thallium antimony disulfide (space group R-3m, rhombohedral) / GGA-PBE / average volume per atom: 26.5 Å³/atom [observed: TlSbS2 (P-1): volume = 26.66 Å³/atom (diffraction)]
CuBe2Al (space group Fm-3m) / r²SCAN / average volume per atom: 10.6 Å³/atom